Calculated properties

(110)-oriented tetragonal ScHfRhZn surface (P4mm), 4.6 Å film by optPBE-vdW (remark: doubtful: it includes the strain energy of another functional's geometry) → surface formation energy 1.52 J/m²
rhombohedral Y$_3$GaN (R-3m), gallium-site aluminum (Al$_{Ga}$), 1 in 7 by HSE06 → energy of substitution 0.30 eV
Sn4Ge4Se5Te3 (Pm) by r²SCAN+rVV10 → volume per atom 27.5 Å³/atom
trigonal PdNi (P3m1) by SevenNet-l3i5 (machine-learned potential) → volume per atom 13.6 Å³/atom
(100)-oriented tetragonal SrZnIn$_2$Sn surface (I4mm), 7.1 Å film by PBEsol (remark: doubtful) → DOS within ~0.2 eV of E$_F$ 0.467 states/eV per atom
triclinic Na$_4$NiTeO$_6$ (P-1), neutral vacant nickel site (Va$_{Ni}$), 48-atom cell, from the pure elements by r²SCAN+rVV10 (remark: doubtful: it includes the strain energy of another functional's geometry) → formation energy 4.10 eV
orthorhombic rubidium difluoroiodate (Pca2$_1$) by r2SCAN → E$_f$ -1.59 eV/atom; vs observed: formation enthalpy -875.3 kJ/mol (298 K, solution calorimetry)
trigonal Hg$_2$SSe (P3m1), neutral vacant mercury site (Va$_{Hg}$) (next to 1 S and 3 Se), 36-atom cell, from the pure elements by optB88-vdW (remark: doubtful: it includes the strain energy of another functional's geometry) → formation energy 1.27 eV
CoAgAl2 (P-3m1), (11-20) surface, 8.5 Å film by HSE06 → DOS within ~0.2 eV of E$_F$ 0.255 states/eV per atom, spin polarization near the Fermi level 10.94 %, maximum local spin moment 1.769 Bohr magnetons
(100)-oriented monoclinic Fe$_2$Pd$_8$Sb surface (C2/m), 20.0 Å film by PBEsol → mean NN distance 2.589 angstrom, separation of the film's two opposite outermost atomic planes 18.70 angstrom, shortest nearest-neighbor distance 2.465 angstrom
melilite-type Ba$_2$FeGe$_2$O$_7$ by mBEEF → maximum local spin moment 3.607 Bohr magnetons
TiIrZnGa (F-43m), (110) surface, 10.8 Å film by WC (remark: doubtful: it includes the strain energy of another functional's geometry) → surface formation energy 1.68 J/m²
(11-20)-oriented rhombohedral KNCO surface (R3m), 10.4 Å film by HISS → calculated band gap E$_g$ 6.13 eV
orthorhombic PdAu$_{14}$In (Amm2), neutral vacant gold site (Va$_{Au}$) (site 1 of 7), 32-atom cell by PBEsol → DOS within ~0.4 eV of E$_F$ 0.287 states/eV per atom
Ni6Co4CuAl (Imm2) by PBEsol → theoretical density 8.832 g/cm³, mean NN distance 2.438 angstrom, lattice parameter a 3.480 angstrom, lattice parameter b 7.015 angstrom, unit cell dimension c 10.45 angstrom, average nearest-neighbor distance around Cu (CN = 12) 2.473 angstrom
rhombohedral Mg$_3$Y$_4$Bi (R-3m) by WC → DOS within ~0.2 eV of E$_F$ 0.797 states/eV per atom
HfZr2SSe3Te2 (Cm) by v2-sregTM → DOS within ~0.4 eV of E$_F$ 0.150 states/eV per atom
CdInGaSiAs4 (I-4) by r2SCAN → speed of sound (shear waves, polycrystal) 2.632 km s⁻¹, elastic-constant Debye temperature T$_D$ 299.4 K
Ag5CuAu2 (Pmm2) by r2SCAN → DOS within ~0.4 eV of E$_F$ 0.268 states/eV per atom, energy of mixing ΔE$_{mix}$ (reference states: Ag$_5$Cu$_3$ and Ag$_5$Au$_3$, both in space group Pmm2) -1.135 meV per atom
cubic TaCo$_2$Al (Fm-3m), aluminum-site lithium (Li$_{Al}$), 1 in 8 by r2SCAN → energy of substitution 2.24 eV
tetragonal ditantalum silicide (I4/mcm), tantalum-site hafnium (Hf$_{Ta}$), 1 in 16 by rev-vdW-DF2 → DOS within ~0.4 eV of E$_F$ 0.591 states/eV per atom
monoclinic SnSi$_3$C$_2$Ge$_2$ (Pm), neutral vacant silicon site (Va$_{Si}$) (site 5 of 6), 32-atom cell, from the pure elements by HSE06 (remark: doubtful: it includes the strain energy of another functional's geometry) → formation energy 3.10 eV
tetragonal Ba$_2$SrFeO$_6$ (I4/m) by vdW-DF-cx+SOC → total magnetic moment per atom 0.40 μ_B/atom
Rb2CuAuCl2Br4 (I4/mmm), (100) surface, 3.7 Å film by HISS → IP 6.99 eV